We ran DFT (PBEsol) on Ba3P [P63/mcm] (at 4 GPa) and found that its volume is 34.1 Å3/atom.
When AlBNSb [Pmm2, orthorhombic] is calculated with PET-OMat-S (machine-learned potential) (remark: without LO-TO splitting), the ω_max(Γ) is 888 cm⁻¹.
When TaNbAl6 [C2/m] is calculated with CHGNet 0.3.0 (machine-learned potential), the volume is 16.0 Å3/atom.
When SSeZn2 [P-4m2, tetragonal] is calculated with DFT (PBE), the ρ_calc is 4.607 g/cc and the average distance from each atom to its closest neighbor is 2.398 Å.
We ran DFT (PBE) on Cu [Fm-3m, cubic] and found that its volume is 11.9 Å3/atom. When it is measured, the volume is 11.81 Å³/atom (diffraction).
We ran DFT (LDA) on GeSi7 [R3, rhombohedral] ((0001)-plane biaxial strain: -3%) and found that its DOS within ~0.2 eV of EF is 0.149 states/eV per atom.
When Ca3ZrSn2O9 [Cmmm] is calculated with rigid-ion Morse (force field) (remark: without LO-TO splitting), the ω_max(Γ) is 1006 cm⁻¹.
When Bi2BrI [Cm, monoclinic] ([100], [010] shear strain component = +4.5%) is calculated with PBE+D3(BJ), the me* is 0.24 mₑ.
We ran GFN1-xTB (tight binding) on AsIn2P [P-4m2, tetragonal] ((001)-plane biaxial strain: +0.5%) and found that its volume is 27.3 Å3/atom.
We ran DFT (PBE) on Al2B3N5 [R3m, rhombohedral] (+1.5% [0001] uniaxial strain) and found that its theoretical smallest direct gap is 3.544 eV.
We ran r2SCAN+D3(BJ) on realgar (AsS) [P21/c] and found that its harmonic mean of the directional hole effective masses is 1.169 mₑ.
We ran DFT (PBEsol) on AgGaSeS [I212121] and found that its harmonic mean of the directional hole effective masses is 0.221 mₑ.
When PbSnTe2 [P4/mmm, tetragonal] ([001] axis strained by +2.4%, remaining dimensions unchanged) is calculated with DFT (PBEsol), the energy relative to the unstrained structure is 6.769 meV per atom and the uniaxial stress (tension positive) is 2.669 GPa.
We ran TPSS on NiGa2S4 [C2/m] and found that its net magnetization is 0.00 μB per atom.
When CaHfO2F2 [R3m] (-1.6% uniaxial strain along [11-20]) is calculated with DFT (LDA), the volume is 11.6 Å3/atom.
We ran SCAN on GaIn3P4 [P-43m, cubic] and found that its formation energy from the elements is -0.35 eV/atom.